DFT results

Q: What does rVV10 give for 3R-NbSe2 (R3m) (-1.5% uniaxial strain along [11-20])?
A: The density of states N(E) averaged over approximately EF ± 0.2 eV is 0.975 states/eV per atom, the ⟨vF⟩ is 2.265 10⁵ m/s, the strain energy is 1.937 meV/atom and the uniaxial normal stress (compression negative) is -1.836 GPa.

Task: estimate the MS0 result for Hf2TaC3 (#164).
Answer: computed band gap Eg 0.00 eV

Task: estimate the HSE06 result for Ca3MgRh4N4 (#121).
Answer: computed band gap Eg 0.00 eV

Task: estimate the r2SCAN result for beta-cristobalite silicon(IV) oxide (#122).
Answer: length of lattice vector a 4.963 Å, cell parameter along the c axis 7.325 Å, volumetric mass density 2.212 g/cc, nearest-neighbor distance averaged over all atoms 1.613 Å, shortest bond length from Si to its first coordination sphere 1.613 Å and d_max from Si to its first coordination shell 1.613 Å
In experiments on SiO2 (I-42d), a = 5.07, c = 7.17 Å (β-cristobalite). In experiments on SiO2 (hexagonal quartz-like), the density is 2.65 g/cm³.

Q: What does r2SCAN give for Pd4AgAu3 (#166)?
A: The volume per atom is 16.1 Å³/atom.

Q: What does LDA give for Pb2TeBrCl (#12) (remark: doubtful: it includes the strain energy of another functional's geometry)?
A: The alloy formation enthalpy from the R-3m parent compounds Pb2TeBr2 and Pb2TeCl2 is 1.466 meV/atom.

Q: What does HSE06+D3(BJ) give for ordered Ga0.625Al0.375Te0.125Se0.875 (#156)?
A: The volume per atom is 24.3 Å³/atom.

Task: estimate the r2SCAN result for CsYHgBr6 (#149) (at p = 2 GPa).
Answer: computed band gap Eg 2.36 eV

Q: What does r2SCAN give for GaNbF6 (#225)?
A: The volume per atom is 22.8 Å³/atom.

Q: What does vdW-DF-cx give for SrCaLa2Cu (P4/mmm) (remark: doubtful: it includes the strain energy of another functional's geometry)?
A: The E_f is 0.16 eV per atom.

Task: estimate the HSE06+D3(BJ) result for ordered In0.5Ga0.5S0.5Se0.5 (#156) (-0.75% (0001) biaxial strain).
Answer: computed Eg^dir 1.570 eV

Task: estimate the DD-r2SCANH result for InAl5As3P3 (#156).
Answer: computed band gap Eg 1.53 eV

Q: What does SOGGA give for CuAgCoBr4 (#82) (uniaxially strained by +3% along [110])?
A: The computed band gap Eg is 0.44 eV.

Q: What does PBEsol give for ordered HgS0.25Te0.75 (#160)?
A: The E_f is -0.13 eV per atom.

Task: estimate the r2SCAN result for CuMgZnAlTe4 (#82).
Answer: harmonic mean of the directional hole effective masses 0.410 m₀, highest Gamma-point phonon wavenumber of the calculated cell 300.5 cm^-1 and alloy formation enthalpy from the I-42m parent compounds CuZn2AlTe4 and CuMg2AlTe4 3.001 meV/atom

Task: estimate the r2SCAN result for KLaBaF6 (P3) (remark: doubtful).
Answer: volume per atom 16.3 Å³/atom

Task: estimate the HSE06 result for ordered Cs1.5Rb0.5PdTe1.5Se0.5 (#1) (remark: doubtful: it includes the strain energy of another functional's geometry).
Answer: alloy formation enthalpy from the C2 parent compounds Cs3RbPd2Te4 and Cs3RbPd2Se4 8.055 meV/atom

Q: What does PBEsol give for CaLaAgSeTe2 (Cmcm) (remark: doubtful)?
A: The average ε∞ is 9.902 and the static refractive index n(0) averaged over directions is 3.147.

Q: What does LDA give for Ag3PdNi (#10) (at p = 8 GPa)?
A: The density of states N(E) averaged over approximately EF ± 0.2 eV is 0.542 states/eV per atom.

Task: estimate the r2SCAN+D3(BJ) result for ordered Hf0.5Ti0.5Se1.5Te0.5 (#156).
Answer: single-crystal elastic constant C33 40.91 GPa, single-crystal elastic constant C44 12.99 GPa and νH 0.214

Task: estimate the PBEsol result for antifluorite dipotassium monoxide (#225).
Answer: volume per atom 21.3 Å³/atom
Experimentally, it has a volume of 22.22 Å³/atom (diffraction).

Q: What does r2SCAN give for InAl3BP5 (#160)?
A: The volumetric mass density is 3.027 g/cc, the nearest-neighbor distance averaged over all atoms is 2.276 Å, the length of lattice vector a is 3.812 Å, the cell parameter along the c axis is 47.26 Å and the mean distance between the P site and its first-shell neighbors is 2.346 Å.

Task: estimate the r2SCAN result for PdAs2 (Pnnm).
Answer: volume per atom 18.8 Å³/atom
In the lab, PdAs2 (Pa-3) shows a volume of 17.87 Å³/atom (diffraction).

Task: estimate the PBEsol result for Cd5SnS5Te (P3m1) (on the lattice of Pb5SnS5Te) (remark: without LO-TO splitting).
Answer: maximum zone-center phonon frequency (no LO-TO splitting) 269 cm^-1